* NiAl2 (space group Fm-3m): DFT-r2SCAN formation energy -0.46 eV per atom
* RuNiGe2 (space group P21), +3% biaxial strain in the (010) plane: DFT-PBE cell length a 4.899 angstrom, lattice constant b 4.697 angstrom, cell parameter along the c axis 4.956 angstrom, mass per unit volume 8.883 g/cm^3, average distance from each atom to its closest neighbor 2.447 angstrom, shortest bond length from Ru to its first coordination sphere 2.470 angstrom
* CoNiCu (space group P3m1): DFT (LDA) total magnetic moment per atom 0.65 μB/atom
* MnPtNi6 (space group P4/mmm): DFT (LDA) (remark: doubtful) formation energy -0.02 eV per atom
* Sn2CGe (space group P3m1): DFT-PBEsol mass per unit volume 6.170 g/cm^3, average distance from each atom to its closest neighbor 2.338 angstrom, cell length a 3.906 angstrom, cell parameter along the c axis 13.12 angstrom, avg. 1NN shell distance (Sn site) 2.381 angstrom
* ordered In0.5Ga0.5S, ultrathin sheet, uniaxial strain of +1% parallel to the shortest primitive vector, no Poisson relaxation: DFT-PBEsol EA 4.49 eV
* tantalum pentoxide (space group I4/mmm), pressure: 2 GPa: DFT-PBEsol atomic volume 18.6 Å3/atom; vs lab value: Ta2O5 (Pmmm) at ambient pressure: volume 12.73 Å³/atom (diffraction)
* sodium yttrium fluoride (space group R-3m), in the NaInF4 lattice: DFT (LDA) G_Hill 44.41 GPa, Hill Young's modulus E_H 115.0 GPa, single-crystal elastic constant C11 189.2 GPa, single-crystal elastic constant C12 74.22 GPa, single-crystal elastic constant C13 60.56 GPa
* NaBiTi2O6 (space group C2/m), -1% biaxial strain in the (100) plane: CHGNet 0.3.0 (machine-learned potential) E_strained − E_unstrained 1.121 meV/atom, direction-averaged in-plane stress σ_ip (positive for tension) -1.106 GPa
* Th5Sb3 (space group P6_3/mcm), pressure: 8 GPa: r2SCAN+D3(BJ)-ATM mean density of states in a window of roughly ±0.4 eV centred on E_F 0.961 states/eV per atom
* SbNi2AlO6 (space group R3), +1% biaxial strain in the (0001) plane: DFT-PBE electron effective mass m* 0.35 m0
* TiTaMo4 (space group Amm2): DFT-PBE mean density of states in a window of roughly ±0.2 eV centred on E_F 0.651 states/eV per atom